Task: estimate the GGA-PBEsol result for AlCNSi (space group No. 156) (at 2 GPa) (remark: without LO-TO splitting).
Answer: highest zone-center phonon frequency 801 cm⁻¹

Q: What does PET-OMat-S (machine-learned potential) give for C2CuSSc4 (space group No. 187) (remark: without LO-TO splitting)?
A: The highest zone-center phonon frequency is 496 cm⁻¹.

Q: What does GGA-PBEsol give for geikielite (MgO3Ti) (+2% biaxial strain in the (11-20) plane) (remark: without LO-TO splitting)?
A: The highest zone-center phonon frequency is 691 cm⁻¹.
Experiment gives unstrained MgO3Ti (R-3) a highest zone-centre phonon of 714 cm⁻¹ (powder, 293 K, Raman spectroscopy).

Q: What does DFT-LDA give for L12 Pt3Sn (+1% biaxial strain in the (111) plane) (remark: without LO-TO splitting)?
A: The highest zone-center phonon frequency is 176 cm⁻¹.